Computed values

Fe3Ni [Cmmm, orthorhombic] | PBEsol+DMFT | largest lasting moment of a d shell in the paramagnet 2.048 μB | largest instantaneous moment of a d shell 2.486 μB
Pb5GeO8 [P-1, triclinic], biaxial ε_∥ = +2%, (001) plane | LAK (remark: doubtful) | electron effective mass 1.41 m_e
CsRb3P2Br10 [Pmm2, orthorhombic], at a pressure of 1 GPa | r²SCAN+D3(BJ) | hole mass (harmonic mean over directions) 1.498 m_e
Ge3Si4C3 [R3m, rhombohedral], uniaxial [11-20] strain of +4.5%, laterally clamped | DFT-r2SCAN | density of states within about 0.2 eV of the Fermi level 0.104 states/eV per atom | energy relative to the unstrained cell 16.24 meV/atom | uniaxial stress, positive in tension 7.813 GPa
CoNi5Al2 [I4/mmm, tetragonal] | DFT-HSE06 | calculated band gap 0.00 eV
2H-SnS2 [P-3m1], +1.2% shear strain between [1-100] and [11-20] | rev-vdW-DF2 | hole mass (harmonic mean over directions) 0.796 m_e | energy relative to the unstrained cell 0.457 meV/atom | shear stress 0.534 GPa
C4H5N3O5 [P-1, triclinic], biaxial ε_∥ = +0.75%, (001) plane | HSE06+D3 | volume 9.7 Å³/atom [lab value: unstrained C4H5N3O5 (P-1): volume 9.84 Å³/atom (170 K, diffraction)]
Hg2SeTe [I-42m] | DFT-HSE06 (remark: doubtful: it includes the strain energy of another functional's geometry) | energy relative to the P-4m2 order with 33% unlike pairs -0.891 meV/atom
SrBi2O6 [P-31m, trigonal], at a pressure of 7.5 GPa | DFT-HSE06 | calculated smallest direct gap 3.218 eV | hole mass (harmonic mean over directions) 3.854 m_e
CuF3 (copper(III) fluoride) [C2/m, monoclinic], strained +3% in shear between [010] and [001] | DFT (LDA) (remark: doubtful: a missing or small moment may come from starting with too little spin, or none) | calculated band gap 0.00 eV
CaO2 (calcium peroxide) [Pa-3, cubic] | HSE12s | calculated smallest direct gap 6.301 eV
CO2 (carbon dioxide) [Pnma, orthorhombic], at a pressure of 2 GPa | HSE06+D3 | lattice constant a 8.722 Å | lattice constant c 3.572 Å | density 1.882 g/cm³ | mean distance to the nearest neighbour 1.161 Å | shortest distance from C to its first shell of neighbours 1.161 Å | longest distance from C to its first shell of neighbours 1.161 Å [lab value: CO2 (cubic, Pa-3) at ambient pressure: density 1.56 g/cm³ (194 K)]
Cr4AuGeC2 [P-6m2, hexagonal] | DFT-r2SCAN | formation energy 0.09 eV/atom
WCu4 [I4/m], on the lattice of WNi4 | rev-vdW-DF2 | density of states within about 0.2 eV of the Fermi level 0.868 states/eV per atom
CsYHgSe3 [Cmcm, orthorhombic] | evGW0@r²SCAN | calculated band gap 2.73 eV [lab value: band gap 2.54 eV (orthorhombic, single crystal, (001) face, measured on (001) crystal face)]
Bi2TeI [R-3m, rhombohedral], (0001) in-plane biaxial strain of -2.4%, no out-of-plane cell relaxation | DFT (LDA) | energy relative to the unstrained cell 10.60 meV/atom | mean in-plane stress, positive in tension -2.124 GPa